## CsCl-type FeCo, biaxial ε_∥ = +2.4%, (110) plane
r2SCAN meta-GGA results
remark: without LO-TO splitting
top optical phonon: 280 cm-1

## WSnS₂Se₂ (space group P6̄m2)
rVV10 results
remark: without LO-TO splitting
top optical phonon: 338 cm-1

## AgCd₃Ca₈ (space group P422), with the lattice vectors of Ca₈Zn₃Ag
PET-MAD-S 1.6 (machine-learned potential) results
remark: without LO-TO splitting
top optical phonon: 184 cm-1

## Ag₂CaGeS₄ (space group I222)
PET-OMat-S (machine-learned potential) results
remark: without LO-TO splitting
top optical phonon: 360 cm-1

## Pt₂HfSe₅Te (space group P3m1), biaxial ε_∥ = -2.4%, (0001) plane
rVV10 results
remark: without LO-TO splitting
top optical phonon: 216 cm-1

## zinc-blende BeSe (space group F-43m), at 20 GPa
PBEsol+D3(BJ) results
remark: without LO-TO splitting
top optical phonon: 662 cm-1
expt.: BeSe (F-43m): highest zone-centre phonon 501 cm⁻¹ (film, Raman scattering)

## Cu₃Ag₅ (space group P4/mmm)
GGA-PBEsol results
remark: without LO-TO splitting
top optical phonon: 207 cm-1

## Al₂GaB₂Sb₅ (space group R3m), -1% [0001] uniaxial strain
r2SCAN meta-GGA results
remark: without LO-TO splitting
top optical phonon: 579 cm-1